tetragonal BaO3Ti, with r2SCAN cell and atomic positions by HLE17 -> calculated least direct gap 2.48 eV; vs observed: smallest direct gap = 3.05 eV (tetragonal, single crystal, 298 K, from k^2 extrapolation, optical absorption edge)
NaTl-type InLi by r2SCAN -> bulk modulus 40 GPa; vs observed: bulk modulus = 39 GPa (NaTl type)
stibnite-type Bi2S3 by HSE06 (remark: of the electrons alone, at long wavelengths) -> refractive index 3.16, birefringence 0.676
α-FeLiO4P by HSEsol -> volume 10 Å³ per atom; vs observed: volume = 10.41 Å³/atom (diffraction)
TlHgCl3 (space group Pnma) by LDA -> lattice constant a 8.645 Å, lattice constant b 4.104 Å, lattice constant c 13.893 Å; vs observed: a = 9.16, b = 4.355, c = 14.04 Å (powder X-ray diffraction, on the paper's own axes)
LiNiPO4 (space group Pnma) by PBE0 -> formation energy -2.2 eV per atom
orthorhombic CrO3Sm by r²SCAN+D4 -> lattice constant a 5.511 Å, lattice constant b 7.621 Å, lattice constant c 5.333 Å; vs observed: a = 3.812 Å (perovskite, cubic or pseudocubic cell, on the paper's own axes)
CrB-type ScSi (space group Cmcm, No. 63) by vdW-DF3-opt2 -> lattice constant a 3.967 Å, lattice constant b 9.852 Å, lattice constant c 3.652 Å; vs observed: a = 3.988, b = 9.882, c = 3.659 Å (powder, experimental cell quoted from ICSD 42946, on the paper's own axes)
cubic Ag3Ba4Ge20 (space group Pm-3n, No. 223) by rVV10 -> formation energy -0.3 eV per atom
triclinic InP2Se6Tl (space group P-1, No. 2), at the r2SCAN+rVV10 geometry by LC-ωPBE -> calculated least direct gap 6.77 eV
SrMn2As2 (space group P-3m1) by vdW-DF-cx -> spin moment of Mn 3.44 μB; vs observed: ordered moment = 3.6 μB (trigonal CaAl2Si2-type, for Mn, neutron diffraction)
cubic F3KMn by vdW-DF3-opt2 -> volume 15 Å³ per atom; vs observed: volume = 14.66 Å³/atom (190 K, diffraction)
pyrite-type MnSe2 (space group Pa-3, No. 205), with r2SCAN cell and atomic positions by HISS -> calculated band gap 2.1 eV
orthorhombic CdCeCsSe3 (space group Cmcm, No. 63) by r²SCAN+rVV10 -> spin moment of Ce 1.02 μB
hexagonal HoMnO3 (space group P63cm, No. 185) by LDA -> formation energy -2.9 eV per atom
YNiAl (space group P-62m) by vdW-DF2 -> formation energy -0.7 eV per atom
wurtzite-stannite CdCu2GeS4 (space group Pmn21, No. 31) by r²SCAN0 -> calculated band gap 2.7 eV; vs observed: band gap = 2.05 eV (orthorhombic)
Yb-211 (BaCuO5Yb2) by HSE06, corrected for spin-orbit coupling -> formation energy -2.7 eV per atom
monoclinic AuI3Rb (space group C2/m, No. 12) by PBE -> lattice constant a 13.533 Å, lattice constant b 8.082 Å, lattice constant c 9.040 Å, cell angle β 115.73 degrees; vs observed: a = 13.447, b = 7.873, c = 8.767 Å (single crystal, 200 K, single-crystal X-ray diffraction, on the paper's own axes)
orthorhombic Dy2S3 (space group Pnma, No. 62) by B3LYP -> volume 22 Å³ per atom; vs observed: volume = 21.40 Å³/atom (diffraction)
β-Ag2MoO4 by HSE06 -> formation energy -1.2 eV per atom; vs observed: formation enthalpy = -200.4 kcal/mol
1T-CrTe2 (space group P-3m1) by PBE0 -> volume 26 Å³ per atom
D022 Ni3V by vdW-DF2 -> volume 12 Å³ per atom; vs observed: volume = 11.14 Å³/atom (diffraction)
orthorhombic InO4V by rVV10 -> volume 14 Å³ per atom; vs observed: volume = 13.53 Å³/atom (diffraction)